Computed values

Compound; Symmetry; lab value; Method; Calculated energy gap [eV]
thorium(IV) nitride; R-3m, #166; band gap = 1.7 eV; an optimally tuned hybrid with spin-orbit coupling; 2.18
lautite (CuAsS); Pnma, #62; -; HSE06; 0.57